compound  symmetry  theory  mean atomic volume [Å³/atom]  experimental value
LaMgPTe  P63mc  DFT-r2SCAN  30.2  -
orthorhombic Sb2O3  Pccn, orthorhombic  r2SCAN+rVV10  16.3  volume = 16.56 Å³/atom (diffraction)
Ti5AlSb2  I4/mcm, tetragonal  DFT-r2SCAN  17.8  -
CuFe2O4  P1, triclinic  DFT-r2SCAN  10.5  -